DFT results

formula & symmetry & system & method & remark & result & experiment \\
\hline
Zr3SSe3Te2 & P3m1 & - & r2SCAN+rVV10 & - & formation energy -1.44 eV per atom & - \\
Co$_3$Al$_2$Ge$_2$ & Immm, #71 & -0.5% biaxial strain in the (100) plane & CHGNet 0.3.0 (machine-learned potential) & without LO-TO splitting & highest zone-center phonon frequency 281 cm⁻¹ & - \\
ZrTiGe2Te2 & P4mm & - & LDA & - & theoretical band gap 0.00 eV & - \\
TiAu$_5$ & Cmmm, #65 & at 15 GPa & PBEsol+DMFT & - & largest lasting moment of a d shell in the paramagnet 0.594 μB; largest instantaneous moment of a d shell 1.714 μB; mass enhancement of the quasiparticles 1.424 & - \\
ZrPtCu$_2$ & P4/mmm, #123 & - & PBEsol & - & lowest optical phonon at the zone centre (negative if imaginary) 87.43 cm⁻¹ & - \\
SrNbNO$_2$ & P4mm, #99 & - & HSEsol & - & theoretical smallest direct gap 3.273 eV & SrNbNO2 (perovskite, I4/mcm): band gap 1.8 eV (powder, UV-vis diffuse reflectance spectroscopy) \\
FeRu$_2$In & R$\bar{3}$m, #166 & - & PBEsol & - & theoretical band gap 0.00 eV & - \\
CaAu$_5$ & P6/mmm, #191 & - & r2SCAN & - & resistivity from phonons at 300 K (in the basal plane) 22.38 μΩ cm; resistivity from phonons at 300 K (along c) 9.116 μΩ cm; electron-phonon coupling constant λ 0.521; electrons' mean free path at 300 K 8.625 nm & - \\
Sn$_2$HfGeP$_4$ & Cm, #8 & - & HSE06 & - & density 4.830 g/cm³; mean distance to the nearest neighbour 2.408 Å; lattice constant a 11.10 Å; lattice constant b 7.036 Å; lattice constant c 6.390 Å; β of the conventional cell 122.4 ° & - \\
BiTeF & P63mc & +2% biaxial strain in the (0001) plane & PBE0-1/3+SOC & without LO-TO splitting & highest zone-center phonon frequency 208 cm⁻¹ & - \\
RbY$_2$AgS$_4$ & P$\bar{6}$m2, #187 & - & HSE06 & - & volume 24.6 Å³ per atom & - \\
MoO$_2$Cl$_2$ & Pmc2$_1$, #26 & - & rVV10 & - & volume 24.3 Å³ per atom & - \\
NiCo$_2$Cd$_3$ & P4/mmm, #123 & on the lattice of NiCo2Al3 & HSE06 & - & net magnetic moment 0.42 μB per atom & - \\
ZrRuFeSn & F$\bar{4}$3m, #216 & +2.4% uniaxial strain along [110] & r2SCAN & - & lowest optical phonon at the zone centre (negative if imaginary) 179.4 cm⁻¹ & - \\
BaAgGa$_3$ & I4mm, #107 & - & MACE-MPA-0 (machine-learned potential) & - & volume 23.6 Å³ per atom & - \\
TiWB & Cmcm, #63 & - & PBEsol & - & volume 12.0 Å³ per atom & - \\
ordered Mo$_{0.75}$W$_{0.25}$O$_3$ & P4, #75 & - & PBEsol & - & volume 13.5 Å³ per atom & - \\
Ga$_3$Al$_2$Bi$_3$Sb$_2$ & C2, #5 & +1.6% biaxial strain in the (001) plane & r2SCAN & - & energy relative to the unstrained cell 4.080 meV/atom; mean in-plane stress, positive in tension 1.337 GPa & - \\
BaMgAg$_2$V$_2$O$_8$ & P$\bar{3}$, #147 & +0.75% uniaxial strain along [1-100] & PBEsol & - & lowest optical phonon at the zone centre (negative if imaginary) 30.22 cm⁻¹ & - \\
SbNbO4 & Cmc21 & +0.8% biaxial strain in the (001) plane & r2SCAN & - & volume 14.1 Å³ per atom & unstrained SbNbO4 (Pna21): volume 13.47 Å³/atom (diffraction) \\
LaCuGa$_2$ & R$\bar{3}$m, #166 & - & PBEsol & - & volume 20.2 Å³ per atom & - \\
Ti$_4$Bi$_2$Sb$_5$As & Amm2, #38 & - & r2SCAN & - & density of states within about 0.4 eV of the Fermi level 0.392 states/eV per atom & - \\
MgScPt & I4mm & - & PET-OMat-S (machine-learned potential) & - & lowest optical phonon at the zone centre (negative if imaginary) 138.9 cm⁻¹ & - \\
AgLaF$_4$ & P4/mmm, #123 & - & HSE06 & - & theoretical band gap 4.80 eV & - \\